{"compound": "ZrW2O8", "space_group": "P-3m1", "expt.": "ZrW2O8 (P213): band gap = 4.0 eV", "method": "HSE", "calculated E_g [eV]": 4.96}